First-principles data

When a nanosheet of PtTiS₃Te is calculated with DFT (PBE), the E_form is -0.72 eV atom⁻¹. When a (110) film of AgCuAl2 (about 8 Å thick) is calculated with DFT (PBEsol), the near-Fermi-level density of states (DOS, window half-width ≈ 0.2 eV) is 0.372 states/eV per atom. We ran DFT (PBEsol) on Pb2ZrTiO6 (space group Pmm2) and found that its cell parameter a is 4.008 Å, its b is 7.932 Å and its c is 4.274 Å. We ran DFT (PBEsol) on the (100) surface of Mn₂CaGe₂ (space group I4/mmm, #139) (5.9-Å-thick slab) and found that its surface energy σ is 1.63 J/m2. When a sheet of ZrSeTe (space group P3m1) (1 layer) is calculated with r2SCAN meta-GGA, the WF is 4.96 eV. We ran DFT (PBEsol) on the (110) surface of AlSb (space group F-43m) (8.8 Å film) (remark: doubtful: it includes the strain energy of another functional's geometry) and found that its surface energy σ is 0.63 J/m2. In the lab, Sn (I41/amd) shows a mean surface energy of 0.68 J/m² (polycrystal). We ran LDA (VWN) on the (110) surface of β-Sn (4.2-Å-thick slab) (remark: doubtful: it includes the strain energy of another functional's geometry) and found that its surface energy σ is 0.62 J/m2. When a neutral vacancy on the Zr sublattice in PtZrSSe₃ (space group P3m1, #156) (24-atom simulation cell, with respect to the elemental phases) is calculated with PET-OMat-S (machine-learned potential) (remark: doubtful: it includes the strain energy of another functional's geometry), the energy of formation is 6.38 eV. We ran DFT (PBE) on the (010) surface of ZrHfSi₂ (space group Pmc2₁, #26) (5.3-Å-thick slab) and found that its WF is 3.98 eV. When neutral antisite Cu on the Co sublattice in Al₂CuCo (space group P4/mmm, #123) (calculated in a cell of 32 atoms) is calculated with DFT (PBEsol), the near-Fermi-level density of states (DOS, window half-width ≈ 0.4 eV) is 0.398 states/eV per atom. We ran DFT (PBEsol) on Ge substituting for Al (next to 4 As) in Al3As2Sb (space group I-4m2) (1 in 15) (remark: doubtful: the moment doesn't fit the electron count, so bands are partly filled on this k-mesh) and found that its total spin moment per cell is 0.629 μ_B and its largest atomic spin magnetic moment is 0.076 μ_B. We ran PET-OMat-S (machine-learned potential) on Hf₄CN₂ (space group I4/mmm, #139) and found that its E_form is -1.37 eV atom⁻¹. When Tb (P63/mmc) is measured, the volume is 31.97 Å³/atom (diffraction). We ran PET-OMat-S (machine-learned potential) on hcp Tb (space group P63/mmc) and found that its volume is 32.5 A^3/atom. When the (112̄0) surface of Zn₃MgS₃Se (space group R3m, #160) (3.9-Å-thick slab) is calculated with PET-OMAD-S (machine-learned potential), the surface energy σ is 0.39 J/m2. We ran WC on the (0001) surface of hexagonal Gd2O3 (space group P-3m1) (11.9 Å film) and found that its largest atomic spin magnetic moment is 6.889 μ_B. We ran PET-OMat-S (machine-learned potential) on NiTi₂HfSi₄ (space group Pm, #6) and found that its incompressibility is 115 GPa. Experiment gives SiO2 (amorphous) an ionisation energy of 9.4 eV. When the (0001) surface of alpha-quartz SiO2 (space group P3221) (9.1 Å film) is calculated with DFT-LDA, the ionization potential is 8.41 eV. When the (001) surface of FeB (space group Cmcm, #63) (8.9-Å-thick slab) is calculated with DFT-LDA, the net spin moment is 0.63 Bohr magnetons per atom. We ran HSE06@PBE on the (110) surface of SnHfS₄ (space group Imma, #74) (5.1-Å-thick slab) and found that its calculated band gap is 2.13 eV. We ran DFT (PBE) on the (100) surface of CsMoFeP2 (space group I-4m2) (5.9 Å film) and found that its surface energy σ is 0.95 J/m2. When the (001) surface of NbTa₂Ge₆ (space group C222, #21) (20.4-Å-thick slab) is calculated with DFT (PBE), the calculated band gap is 0.00 eV. When substitutional Te on the Cl site (next to 4 Br, 2 Cl, 4 Cs and 4 Rb) in Rb₂Cs₂Cl₃Br (space group Pmm2, #25) (doped with 8.33% tellurium and biaxially strained by +0.8% in the (100) plane (tetragonal {110})) is calculated with DFT (PBE) (remark: doubtful), the largest atomic spin magnetic moment is 0.668 μ_B. When the (111) surface of Nb (Im-3m) is measured, the work function is 4.36 eV (bcc, single crystal, (111) face). When the (111) surface of Nb (8.5-Å-thick slab) is calculated with DFT (PBEsol), the WF is 3.84 eV. When the (100) surface of VTiO₄ (space group P4̄2₁m, #113) (4.6-Å-thick slab) is calculated with DFT (PBEsol), the WF is 5.17 eV. In experiments on SnO2 (Pbcn), the band gap is 3.74 eV (film, optical transmission). We ran r2SCAN meta-GGA on the (001) surface of alpha-PbO2-type SnO₂ (10.5-Å-thick slab) and found that its calculated band gap is 1.14 eV. When B19 PtTi is calculated with WC, the near-Fermi-level density of states (DOS, window half-width ≈ 0.2 eV) is 1.016 states/eV per atom and the Fermi velocity averaged over the Fermi surface is 3.376 10⁵ m/s. We ran DFT (PBE) on Zr₃HfN₄ (space group P6̄m2, #187) and found that its near-Fermi-level density of states (DOS, window half-width ≈ 0.4 eV) is 0.273 states/eV per atom. We ran DFT-LDA on Na₂H₆SeSO₁₀ (space group P1, #1) (remark: doubtful: it includes the strain energy of another functional's geometry) and found that its energy of mixing ΔE_mix (reference states: NaH₃SO₅ and NaH₃SeO₅, both in space group Cc) is 0.550 meV/atom. When a neutral vacancy on the Ge sublattice (site 4 of 6) in Ge₃C (space group P3m1, #156) (supercell of 32 atoms, under germanium-rich conditions) is calculated with DFT (PBEsol) (remark: doubtful), the energy of formation is -0.45 eV. We ran HSE06@PBE on the (100) surface of CdCaF₄ (space group C2/m, #12) (18.7-Å-thick slab) and found that its ionization potential is 9.71 eV. When Ga₃In₃LaLi (space group P4̄m2, #115) is calculated with DFT (PBE), the calculated band gap is 0.00 eV. When a neutral vacancy on the O sublattice (next to 1 Ga and 2 In) in AlGa₂InO₆ (space group Cm, #8) (30-atom simulation cell, with respect to the elemental phases) is calculated with WC, the energy of formation is 1.91 eV.